When orthorhombic AlGa2N3 (Imm2) is calculated with r2SCAN, the r2SCAN electron-phonon coupling constant λ at a doping of 0.1 holes per atom is 0.24, the r2SCAN logarithmically averaged phonon energy ħω_log at a doping of 0.1 holes per atom is 37.7 meV, the r2SCAN-based critical temperature for superconductivity in anisotropic theory under p-type doping of 0.1 holes per atom is 0.0 K and the r2SCAN-calculated critical temperature for superconductivity at a hole doping level of 0.1 per atom is 0.0 K.
We ran PBEsol on Mg3In2S6 (R3) and found that its D_calc is 3.07 g/cc and its ΔE vs. competing phases is 76 meV per atom.
When monoclinic Bi4As3Se (Pm) is calculated with r²SCAN, intrinsic part, bands filled at 300 K, the intrinsic spin Hall conductivity calculated with r²SCAN is 328 ħ/e S/cm and the unconventional spin Hall conductivity (r²SCAN, spin polarisation along the spin flow) is 163 ħ/e S/cm.
When cubic Au3La3Sb4 (I-43d) is calculated with HSE06, the theoretical smallest direct gap is 1.03 eV, the D_calc is 9.43 g/cc and the ΔE vs. competing phases is -65 meV per atom. Measurements on it find a smallest direct gap of 0.7 eV (polycrystal, optical reflectivity).